{"compound": "ordered TiTa₀.₅Nb₀.₅Ru₂", "space_group": "#123", "system": "(2,2) superlattice", "method": "DFT-PBEsol", "density of electronic states g(E) within roughly 0.4 eV on either side of the Fermi level [states/eV per atom]": 0.716}
{"compound": "Zn₂PI", "system": "2D sheet, bilayer, parallel stacking, I over P", "method": "PBE+D3", "remark": "doubtful", "electron affinity (EA) [eV]": 3.68}
{"compound": "ordered Hf₀.₅Ti₀.₅N", "space_group": "#164", "method": "DFT-PBE", "ΔHf [eV per atom]": -1.43}
{"compound": "ordered Cd₀.₅Hg₀.₅Se₀.₂₅S₀.₂₅Te₀.₅", "space_group": "#25", "system": "(1,1) superlattice", "method": "PET-OMat-S (machine-learned potential)", "volume [Å^3/atom]": 32.4}
{"compound": "BaSrMnWO6", "space_group": "F-43m", "system": "1 + 1 superlattice", "method": "RPBE", "largest atomic spin magnetic moment [μ_B]": 3.937}
{"compound": "HfSSe", "system": "2D sheet, 2L, parallel orientation, S eclipsing S", "method": "PBE0@PBE", "remark": "doubtful", "VBM depth below vacuum [eV]": 6.54}
{"compound": "CdSc₂Se₄", "system": "2D sheet", "method": "PBE+D3(BJ)", "electron affinity (EA) [eV]": 4.12}
{"compound": "SbBiSeTe₂", "system": "2D sheet, 2L, parallel orientation, Te eclipsing Te", "method": "PBE+D3", "VBM depth below vacuum [eV]": 5.13}
{"compound": "WSeTe", "system": "sheet, two layers, turned 180°, Te over a hollow", "method": "HSE06@PBE", "remark": "doubtful", "VBM depth below vacuum [eV]": 5.45}
{"compound": "TaNbC", "space_group": "P3m1", "method": "DFT-PBE", "ΔHf [eV per atom]": -0.61}
{"compound": "Al2NP", "space_group": "P3m1", "method": "DFT-r2SCAN", "remark": "doubtful: it includes the strain energy of another functional's geometry", "ΔHf [eV per atom]": -0.84}
{"compound": "TiMoSeS", "space_group": "#156", "method": "PET-OMAD-S (machine-learned potential)", "Hill shear modulus [GPa]": 102.0, "Young's modulus (Voigt–Reuss–Hill average) [GPa]": 252.7, "C11 [GPa]": 239.2, "C12 [GPa]": 93.95, "C13 [GPa]": 120.0, "C33 [GPa]": 326.8}
{"compound": "ordered GaSb₀.₅As₀.₅", "space_group": "#31", "system": "(4,4) superlattice", "method": "DFT-PBE", "mean separation ⟨d⟩ between arsenic and its 4 closest neighbors [angstrom]": 2.535}
{"compound": "TiMoSe4", "space_group": "P-6m2", "method": "GFN1-xTB (tight binding)", "remark": "doubtful: it relaxed to a cell whose proportions differ from the given one's by over 8%", "density of electronic states g(E) within roughly 0.4 eV on either side of the Fermi level [states/eV per atom]": 0.572}
{"compound": "CdTiCSe", "space_group": "Pmm2", "method": "DFT-PBE", "unit-cell parameter a [angstrom]": 3.550, "b lattice parameter [angstrom]": 3.968, "c [angstrom]": 5.719, "ρ [g/cm³]": 5.180, "average nearest-neighbor distance [angstrom]": 2.190, "mean separation ⟨d⟩ between cadmium and its 2 closest neighbors [angstrom]": 2.253}
{"compound": "InGaNAs", "space_group": "#156", "method": "WC", "density of electronic states g(E) within roughly 0.4 eV on either side of the Fermi level [states/eV per atom]": 0.095}
{"compound": "ordered MnAlSi₀.₅Ge₀.₅", "space_group": "#129", "system": "(2,2) superlattice", "method": "DFT-PBEsol", "volume [Å^3/atom]": 14.0}
{"compound": "AlGaPAs", "space_group": "P-4m2", "system": "2 + 2 superlattice", "method": "PET-OMat-S (machine-learned potential)", "volume [Å^3/atom]": 22.2}
{"compound": "VCrMo2N4", "space_group": "P-3m1", "system": "1 + 1 superlattice", "method": "MACE-MPA-0 (machine-learned potential)", "ΔHf [eV per atom]": -0.57}
{"compound": "ZrS₂", "system": "2D sheet, parallel-stacked bilayer with S directly above non-interfacial S", "method": "PET-MAD-S 1.6+D3(BJ) (machine-learned potential)", "interlayer binding energy Eb of the two sheets [J/m²]": 0.339}
{"compound": "ZrTi₂VSi₂Ge₂", "space_group": "#47", "system": "(2,2) superlattice", "method": "DFT-PBE", "calculated band gap [eV]": 0.00}
{"compound": "WSTe", "system": "sheet, two layers, turned 180°, S over Te", "method": "PET-OMat-S+D3(BJ) (machine-learned potential)", "interlayer binding energy Eb of the two sheets [J/m²]": 0.410}
{"compound": "In₂S₃", "system": "2D sheet, parallel-stacked bilayer with S directly above non-interfacial S", "method": "HSEsol", "electron affinity (EA) [eV]": 5.82}
{"compound": "PtPdTe2S2", "space_group": "Pm", "method": "optB88-vdW", "volume [Å^3/atom]": 22.1}
{"compound": "GaNiZn₂Sb₂", "space_group": "#115", "system": "(1,1) superlattice", "method": "DFT-PBEsol", "calculated band gap [eV]": 0.00}
{"compound": "SnPtS₄", "space_group": "#12", "method": "DFT-PBEsol", "CBM effective mass [m₀]": 0.41}
{"compound": "PdRuNi2Ge2Si2", "space_group": "Pm", "system": "1 + 1 superlattice", "method": "MACE-MPA-0 (machine-learned potential)", "volume [Å^3/atom]": 13.9}
{"compound": "CdF2", "system": "sheet, two layers, turned 180°, F over Cd", "method": "PBE+D3(BJ)", "remark": "doubtful", "electron affinity (EA) [eV]": 5.16}
{"compound": "ordered NaMgSb₀.₅As₀.₅", "space_group": "#51", "system": "(1,1) superlattice", "method": "DFT-PBEsol", "CBM effective mass [m₀]": 0.14}
{"compound": "ordered Al₀.₅Ga₀.₅N", "space_group": "#187", "system": "(1,1) superlattice", "method": "DFT-PBEsol", "hole effective mass mh* harmonically averaged over directions [m₀]": 0.426}
{"compound": "CoPd", "space_group": "#164", "system": "(2,2) superlattice", "method": "DFT-PBEsol", "net magnetization [μB/atom]": 1.05, "observed": "CoPd (alloy, Fm-3m): saturation moment per atom 1.165 μB (magnetic induction)"}
{"compound": "ZrSnSe₄", "space_group": "#12", "method": "r2SCAN+D3(BJ)", "calculated band gap [eV]": 0.00}